crystal  symmetry  case  method  volume [Å³ per atom]  lab value
MgCaS2  P4/mmm  -  r²SCAN+D4  20.4  -
orthorhombic osmium diboride  -  (001) in-plane biaxial strain of -2%  HSEsol  8.6  unstrained OsB2 (Pmmn): volume 9.14 Å³/atom (diffraction)